Formula, Space group, System, Method, Volume [Å³/atom], observed
alpha-PbO2-type tin dioxide, -, uniaxial [001] strain of +1.2%, GGA-PBEsol, 12, unstrained SnO2 (P42/mnm): volume = 11.92 Å³/atom (diffraction)
Cd4HgTe2Se3, Cm, -, SevenNet-l3i5 (machine-learned potential), 33, -
CuPt₄Ni₃, P4/mmm, -, EAM (force field), 13, -
AlMg₈, I4/mmm, -, r²SCAN, 22, -
ZnCu₂GeS₂Te₂, C2, -, PBEsol+D3(BJ), 22, -
C₂H₂Cl₄, P2₁/c, at a pressure of 2 GPa, r2SCAN+D3(BJ), 16, -
Ga₂In₂Au₇, C2/m, at a pressure of 15 GPa, GGA-PBEsol, 17, -
Pb₄Ba₃, Immm, -, MACE-MPA-0 (machine-learned potential), 42, -